Calculated properties

Al3SnV12 [Fm-3] by OFR2 (remark: doubtful: it includes the strain energy of another functional's geometry) -> formation energy per atom -0.14 eV atom⁻¹
Ni7Si3 [C2/m] by BEEF-vdW (remark: doubtful: it includes the strain energy of another functional's geometry) -> formation energy per atom -0.45 eV atom⁻¹
AsF10Ge2Sb [P1] by rev-vdW-DF2 -> formation energy per atom -2.22 eV atom⁻¹
CoCuSn4 [R-3m] by SOGGA (remark: doubtful: it includes the strain energy of another functional's geometry) -> formation energy per atom -0.12 eV atom⁻¹
Ge2Sb2Se5 [P-3m1] by r2SCAN+rVV10 -> formation energy per atom -0.23 eV atom⁻¹
MgNbPt2 [P4/mmm] by PET-OMat-S (machine-learned potential) -> formation energy per atom -0.73 eV atom⁻¹
DyMg3Si2Y2Zn [Amm2] by PET-OMat-S (machine-learned potential) -> formation energy per atom -0.54 eV atom⁻¹
IrLa3Ni2Zn3 [P-62m] by r²SCAN -> formation energy per atom -0.43 eV atom⁻¹
MgS2C2O6F6 [R-3] by r2SCAN+D3(BJ) -> formation energy per atom -1.81 eV atom⁻¹
N-phase NaNbO3 by GGA-PBEsol -> formation energy per atom -2.56 eV atom⁻¹ [experiment: NaNbO3 (orthorhombic perovskite, Pbcm): formation enthalpy = -2.692 eV/atom (powder, 298 K, oxide melt solution calorimetry with thermochemical cycle)]
W6Co3NiAl6 [P-6] by SevenNet-0 (machine-learned potential) -> formation energy per atom -0.14 eV atom⁻¹
Co3Fe2Ge [P-3m1] by r2SCAN+rVV10 (remark: doubtful: it includes the strain energy of another functional's geometry) -> formation energy per atom -0.23 eV atom⁻¹
Al2MgS4 [I-42m] by GGA-PBEsol -> formation energy per atom -1.17 eV atom⁻¹
Zr4TaS10 [C2/m], sheet, 1 layer by SCAN+rVV10 (remark: doubtful: it includes the strain energy of another functional's geometry) -> formation energy per atom -1.62 eV atom⁻¹
Rb2HgGeSe4 [I-42m] by r²SCAN -> formation energy per atom -0.84 eV atom⁻¹
WMo2Se6 [Cm] by MACE-MPA-0+D3(BJ) (machine-learned potential) -> formation energy per atom -0.66 eV atom⁻¹